In experiments on PtS2 (P-3m1) at ambient pressure, the volume is 18.26 Å³/atom (diffraction). According to HSE06+D3(BJ), 1T-PtS₂ (4.5 GPa) has a volume of 15.7 Å³ per atom.
At the r²SCAN level, tetragonal V₂MoRh (P4/mmm) shows a volume of 13.9 Å³ per atom.